Calculated properties

LiScPtSn (F-43m) was studied in PBEsol, where its static k value equals 24. CaSr3S4 (P4/mmm) (-1.5% biaxial strain in the (100) plane) was studied in r2SCAN+D3(BJ)-ATM, where its static k value equals 11. BeZn4SeTe4 (Imm2) was studied in PBEsol, where its static k value equals 11. Within LDA+U, MgLa2TiO6 (R-3) is found to have a static k value of 43. As measured, MgLa2TiO6 (P21/c) has a static permittivity of 28.4 (powder, Hakki-Coleman microwave resonator). Ba₂AgAs (R3̄m, no. 166) was studied in PBEsol (remark: doubtful), where its static k value equals 19. Within r2SCAN+D3(BJ)-ATM, RbLiPdF₆ (P312, no. 149) is found to have a static k value of 5. BaSrSn₂N₄ (I4̄, no. 82) (+1% uniaxial strain along [110], other dimensions held) was studied in r2SCAN, where its static k value equals 17. Within r2SCAN, Sc₃CuO₆ (P1̄, no. 2) (+3% biaxial strain in the (010) plane) (remark: doubtful) is found to have a static k value of 21. Within r2SCAN, K₂ScSbTe₃S (Pm, no. 6) (+2.4% uniaxial strain along [001], other dimensions held) is found to have a static k value of 21. Within PBEsol, CdAl₂Te₂Se₂ (C2, no. 5) is found to have a static k value of 10. Within PBEsol, SrCdSSe (R3m, no. 160) is found to have a static k value of 19. Within PBEsol, InGa₂Al₂As₅ (Imm2, no. 44) (remark: doubtful) is found to have a static k value of 15.